DFT results

LDA gives orthorhombic Ti6WIr5 in Cmmm a theoretical band gap of 0.0 eV.

PBEsol gives rhombohedral MnAsTe2 in R-3m (periodic 1/1 multilayer) a volume of 24 Å³/atom.

PET-OMAD-S (machine-learned potential) gives K2AlInSb2 in P2/m (2 + 2 superlattice) a shear modulus (Hill average) of 8.08 GPa, a Young's modulus (Hill average) of 21.62 GPa, a Poisson's ratio (Hill average) of 0.338, a longitudinal speed of sound in a polycrystal of 2.949 km/s, a transverse speed of sound in a polycrystal of 1.459 km/s and an elastic Debye temperature of 150.8 K.

optPBE-vdW gives orthorhombic HfZrIr3Ni3 in Pmmm (periodic 2/2 multilayer) (remark: doubtful: it includes the strain energy of another functional's geometry) an energy of formation of -0.6 eV/atom.

PBEsol predicts that Sr2Y2O4IBr in P4mm (2 + 2 superlattice) has an energy of formation of -2.9 eV/atom.

As measured, Ca3GeO (Pm-3m) has a volume of 21.14 Å³/atom (diffraction). AM05 gives cubic antiperovskite Ca3GeO a volume of 21 Å³/atom.

HSE06 predicts that trigonal Ru3Co2Cu in P3m1 has a theoretical band gap of 0.0 eV.

LDA gives orthorhombic RbTlF2 in Pmmn (periodic 2/2 multilayer) (remark: doubtful) a hole mass (harmonic mean over directions) of 1.666 m_e.

PBEsol gives V10PtRh in Pmmm (1 + 1 superlattice) a density of states within about 0.4 eV of the Fermi level of 0.843 states/eV per atom.

LDA predicts that monoclinic LaZrCo2SiGe in P2/m (periodic 1/1 multilayer) has a density of states within about 0.4 eV of the Fermi level of 0.697 states/eV per atom.

r²SCAN predicts that Nb2Ir2SiGe in P-6m2 has a density of 12.29 g/cm³, a mean distance to the nearest neighbour of 2.593 Å, a lattice constant a of 4.271 Å, a lattice constant c of 5.741 Å and a mean distance from Nb to its 14 nearest neighbours of 2.856 Å.

r²SCAN gives Rb2KCu3AsP in R3m an energy of formation of -0.4 eV/atom.